Calculated properties

copper silicide (Cu4Si) (No. 87) (+1% uniaxial deformation along [110], cell otherwise fixed) was studied in r²SCAN+D3(BJ)-ATM, where its density of states N(E) averaged over approximately EF ± 0.2 eV equals 0.244 states/eV per atom, its strain energy equals 0.940 meV/atom and its uniaxial stress σ (positive in tension) equals 2.608 GPa.

Within r²SCAN+rVV10, Cu2NiSn (P4/mmm) (-3% uniaxial strain along [110]) is found to have a volume per atom of 13 Å³ per atom. Measurements on unstrained Cu2NiSn (Fm-3m) find a volume of 13.26 Å³/atom (diffraction).

Ga2Al3NP4 (No. 160) was studied in DFT-PBEsol (remark: doubtful: the gap is so narrow that the bands may be inverted), where its mh* (harmonic average over directions) equals 0.253 m0.

Within DFT-HSE06, Sc4Si2N (No. 139) (in the unit cell of Sc4Ge2N) is found to have a density of states N(E) averaged over approximately EF ± 0.2 eV of 0.631 states/eV per atom.

Within DFT-r2SCAN, cesium cadmium indium chloride (CsCdInCl6) (No. 149) (remark: without LO-TO splitting) is found to have a highest-frequency Γ mode without LO–TO splitting of 268 cm-1.

Within PET-MAD-S 1.6 (machine-learned potential), La4GeAsTe2 (P2/m) is found to have a lowest Γ-point phonon frequency excluding acoustic modes (imaginary reported as negative) of 58.84 cm-1.

Within DFT-r2SCAN, intermetallic NbIr2Co (No. 123) is found to have a θD^el of 465.9 K.

RbNiO6I (No. 149) (in the unit cell of KNiO6I) was studied in DFT-PBEsol, where its incompressibility equals 77 GPa.

rock-salt SrO (No. 225) was studied in DFT-HSE06, where its calculated smallest direct gap equals 4.882 eV and its mh* (harmonic average over directions) equals 0.843 m0. Experimentally, it has a smallest direct gap of 5.79 eV (NaCl structure, 2 K, at X).

Within WC, intermetallic WMn2Zn (No. 123) is found to have a total magnetic moment per atom of 0.4 μB/atom.

tantalum nitride (TaN) (No. 189) was studied in DFT-r2SCAN, where its density of states N(E) averaged over approximately EF ± 0.2 eV equals 0.086 states/eV per atom and its total energy with respect to the WC structure type equals -20.82 meV/atom.

Within DFT-PBEsol, NdMnOTe2 (C2/m) is found to have a volume per atom of 21 Å³ per atom.